Compound; Symmetry; System; expt.; Method; Remark; Computed electronic band gap [eV]
CsO₃Cl; R3m; -; -; PBE; -; 5.39
InSb; -; -; band gap 0.23 eV (zinc blende, literature experimental data extrapolated to 0 K); r2SCAN+rVV10; doubtful: so small a gap may close between the k-points; 0.09
Ag; Fm-3m; (001) surface, 4.1 Å film; bulk Ag (Fm-3m): band gap 0 eV (a metal, no gap); SCC-DFTB (tight binding); -; 0.00
Bi₄Sb₂Te₉; Cm; -; -; r2SCAN+D4; -; 0.35
ZrTi3O8; C222; -; -; GW (G0W0@PBE); -; 3.65
Cd2PI; R3m; -; -; HSE06@PBE; -; 0.83
Cd₃ZnTe₃Se; R3m; -; -; PBE; -; 0.53
Sn2SSe3; Cm; sheet, 2 layers; -; PBEsol+D3; -; 0.82
ZrMoTeO₈; P3m1; -; -; HSE06; -; 4.83
PbSiAsSb; R3m; -; -; MS2; -; 0.40
HfZrTi₂Nb₂N₆; C2; -; -; LDA (VWN); -; 0.00
InGaS2; R3m; sheet, 3 layers; -; HSE06@PBE; -; 1.92
CoNi2SiGe5; Imm2; -; -; LDA; -; 0.00
2H-SnS2; P-3m1; sheet, 4 layers; SnS2 (P-3m1): band gap 2.27 eV (monolayer); HSE06@PBE; -; 2.20
NbSnS₂Se₂; Pm; atomically thin sheet, 2 layers thick; -; PBE+D3(BJ); -; 0.00
h-ScN; P6₃/mmc; (112̄0) surface, thickness t = 5.5 Å; bulk ScN (Fm-3m): band gap 0.9 eV; HSE03; -; 1.68
CsRbSnCl₆; F4̄3m; -; -; PBEsol; -; 2.52
rokühnite (H₄FeO₂Cl₂); -; (110) surface, thickness t = 5.8 Å; -; PBE; -; 0.00
β-TaNO; P21/c; (001) surface, 5.1 Å film; bulk TaNO (P21/c): band gap 2.4 eV (powder, metal-loaded photocatalyst); HSE06@PBE; -; 3.26
GaAl₃As₃Sb; Cm; -; -; PBE0@PBE; -; 2.17
TaNbMo₃; R3m; (112̄0) surface, thickness t = 9.1 Å; -; revPBE; -; 0.00
B1 FeO; -; -; -; revPBE; -; 0.00
K2PtC2; P-3m1; (11-20) surface, 7.6 Å film; -; HSE06@PBE; -; 1.14
SnPtS₄; P2/m; atomically thin sheet, 3 layers thick; -; PBE; -; 1.06
Bi₂Sb₂SeTe₅; Pm; atomically thin sheet, 2 layers thick; -; HSE06; -; 0.69
monoclinic HfO₂; P2₁/c; (001) surface, thickness t = 10.5 Å; bulk HfO2 (P21/c): band gap 5.9 eV; HSE06@PBE; -; 6.05
rutile (TiO₂); -; (100) surface, thickness t = 4.6 Å; bulk TiO2 (rutile, P42/mnm): band gap 3.1 eV (nominal reported gap); HSEsol; -; 4.89
Sr₃Zn₆AsP₂Sb₃; P31m; -; -; PBEsol; -; 0.00
Hf₂NiPtGe₂; P4̄m2; -; -; PBE0; -; 1.33
NaH₄N₃C₃O₄; P1̄; -; optical gap 5.06 eV (powder, UV/Vis absorption edge); HSE06; -; 6.09
HfZr3; P-6m2; (11-20) surface, 9.5 Å film; -; PBE; -; 0.00
In₆Al₂As₅PSb₂; Imm2; -; -; LDA; doubtful: the gap is so narrow that the bands may be crossed or inverted; 0.02